DFT results

Within OFR2, Ti3NbAl12 (Im-3m, #229) is found to have a volume per atom of 15.4 Å^3/atom. Within PBEsol, a (10-10)-oriented Fe3As surface (P6_3/mmc, #194) (8.7 Å slab) is found to have a γ_surf of 1.14 J/m^2. A Ge atom occupying an As lattice site (site 1 of 4) in ordered In0.875Ga0.125As0.5Sb0.5 (Pm, #6) (substitution level 1/8) was studied in LDA (remark: doubtful: it includes the strain energy of another functional's geometry), where its energy of substitution equals 0.71 eV. Pd substituting for Mg (4-fold site) in Mg2SiO4 (Cmc21) (1 in 12) was studied in RS-DDH, where its calculated largest eigenvalue gap in the neighborhood of the Fermi level equals 5.247 eV and its calculated occupied-unoccupied gap equals 5.247 eV. In the lab, undoped Mg2SiO4 (forsterite, Pnma) shows a band gap of 8.4 eV (single crystal). Within r2SCAN, the (110) surface of InAlBi2 (I-42d) (7.0 Å film) is found to have an ionization energy of 4.51 eV. A Zr atom occupying a Hf lattice site (next to 1 C and 5 N) in Hf2Ti3CN4 (I4mm, #107) (doped with 25% zirconium) was studied in r2SCAN, where its a-axis length equals 3.108 Å, its lattice parameter c equals 22.03 Å, its ⟨d⟩ from the doped site to its 6 NNs equals 2.236 Å and its per-atom volume change ΔV/V_0 equals 0.574 %. Within PET-MAD-S 1.6 (machine-learned potential), a (010)-oriented Ba2GaSnAs surface (P2_1/m, #11) (4.6 Å slab) is found to have a γ_surf of 0.57 J/m^2. Within PBEsol, a (11-20)-oriented Ti3VC2Sb2 surface (P3m1, #156) (4.8 Å slab) is found to have a workfunction of 4.15 eV. Within r2SCAN+D3(BJ)-ATM, the neutral Ga vacancy in Ti6CuGa2 (P-62m, #189) (supercell of 27 atoms) is found to have an electronic DOS in a window of about ±0.4 eV centered on the Fermi energy of 1.280 states/eV per atom. A P atom occupying an O lattice site in corundum-type In2O3 (substitution level 1/18) was studied in PBEsol+D3, where its total spin moment per cell equals 1.062 μB and its maximum spin magnetic moment on a single atom equals 0.681 μB. Within GAM, Fe2CrMn (Immm, #71) (remark: doubtful) is found to have a calculated bandgap energy of 0.00 eV. Within PBEsol+U, H2MnOCl2 (Pnma) is found to have a maximum spin magnetic moment on a single atom of 4.675 μB. Within PBEsol+D3(BJ), a (010)-oriented Ca2CdSb2 surface (Cmc2_1, #36) (8.6 Å slab) (remark: doubtful: it includes the strain energy of another functional's geometry) is found to have a γ_surf of 0.85 J/m^2. Within HISS, Ta8RuAlC6 (P-6m2, #187) is found to have an elastic constant C33 of 513.5 GPa, an elastic constant C44 of 170.0 GPa and a Voigt-Reuss-Hill Poisson ratio ν_VRH of 0.243. A neutral O vacancy (site 1 of 2) in Ba3Sc2Cu2O5S2 (I4/mmm) (28-atom cell) was studied in HSE06, where its calculated largest eigenvalue gap in the neighborhood of the Fermi level equals 1.092 eV and its calculated occupied-unoccupied gap equals 1.092 eV. In experiments on undoped Ba3Sc2Cu2O5S2 (I4/mmm), the band gap is 3.27 eV (powder, diffuse reflectance). Within PBEsol, ordered Cu2SiTe1.5Se1.5 (P1, #1) is found to have a volume per atom of 22.8 Å^3/atom. Within PBEsol, ordered FeCo2Si0.5Ge1.5 (Pmm2, #25) is found to have a volume per atom of 12.1 Å^3/atom. Within r2SCAN, a neutral Cu-on-Ir antisite (site 1 of 2) in Zr2CrIr2CuAl2 (P-4m2, #115) (supercell of 32 atoms) is found to have an electronic DOS in a window of about ±0.4 eV centered on the Fermi energy of 0.297 states/eV per atom, a spin polarization near E_F of 52.11 %, a total spin moment per cell of 13.99 μB and a maximum spin magnetic moment on a single atom of 3.473 μB. In5As3PSb (P1) was studied in GFN1-xTB (tight binding), where its volume per atom equals 28.8 Å^3/atom. Within PBEsol, an I atom occupying a Se lattice site in chalcopyrite CuBSe2 (I-42d, #122) (substitution level 1/16) is found to have an energy of substitution of 2.20 eV. Within HSE06, a Si atom occupying a N lattice site (site 1 of 2) in orthorhombic ZnGeN2 (Pna2_1, #33) (substitution level 1/16) is found to have an a-axis length of 5.488 Å, a b-axis length of 6.544 Å, a lattice parameter c of 5.298 Å, a ⟨d⟩ from the doped site to its 4 NNs of 2.266 Å and a per-atom volume change ΔV/V_0 of 4.597 %. La2PdNiCu (P21/m) was studied in PBEsol (remark: without LO-TO splitting), where its highest Γ-point phonon frequency equals 164 1/cm. RhF3 (Fd-3m, #227) was studied in LDA, where its calculated largest eigenvalue gap in the neighborhood of the Fermi level equals 0.619 eV and its calculated occupied-unoccupied gap equals 0.619 eV. Within HSE06, a Si atom occupying a Sn lattice site in stannite Cu2CdSnSe4 (I-42m, #121) (doped with 20% silicon) (remark: doubtful) is found to have a calculated largest eigenvalue gap in the neighborhood of the Fermi level of 0.771 eV. Experiment gives undoped Cu2CdSnSe4 (I-42m) a band gap of 0.96 eV. Within optB88-vdW, a (010)-oriented WMo2Ge6 surface (Immm, #71) (8.2 Å slab) is found to have an electronic DOS in a window of about ±0.2 eV centered on the Fermi energy of 0.688 states/eV per atom. MoRuAl (I4mm, #107) was studied in r2SCAN, where its heat of formation equals -0.41 eV per atom. LaHfGe3 (P6_3/mmc, #194) was studied in PBEsol, where its heat of formation equals -0.75 eV per atom. epsilon-FeSi (P2_13, #198) was studied in r2SCAN, where its calculated largest eigenvalue gap in the neighborhood of the Fermi level equals 0.333 eV and its calculated occupied-unoccupied gap equals 0.333 eV. When it is measured, the band gap is 0.06 eV (B20 cubic chiral, single crystal, electrical resistivity). Within PBEsol, the (311) surface of ScRh3 (Pm-3m) (7.0 Å film) is found to have a workfunction of 4.23 eV. Within AM05, a (100)-oriented ordered Cd0.2Hg0.8Se0.4Te0.6 surface (I-4m2, #119) (4.5 Å slab) is found to have an EA of 3.61 eV. AgZnPS2O2 (C2, #5) was studied in WC, where its hole effective mass m_h* harmonically averaged over directions equals 0.820 mₑ, its polycrystalline shear modulus in the Voigt-Reuss-Hill approximation equals 14.12 GPa, its E_VRH equals 38.50 GPa, its Γ-point frequency of the computational cell's topmost phonon branch equals 981.5 1/cm, its energy of mixing ΔE_mix (reference states: AgZnPO4 and AgZnPS4, both in space group I-4) equals 12.75 meV per atom and its Voigt-Reuss-Hill Poisson ratio ν_VRH equals 0.364. Neutral interstitial H in RhCo3 (P6_3/mmc, #194) (supercell of 24 atoms) was studied in PBEsol, where its electronic DOS in a window of about ±0.4 eV centered on the Fermi energy equals 1.134 states/eV per atom, its spin polarization near E_F equals -11.67 %, its total spin moment per cell equals 33.41 μB and its maximum spin magnetic moment on a single atom equals 1.724 μB.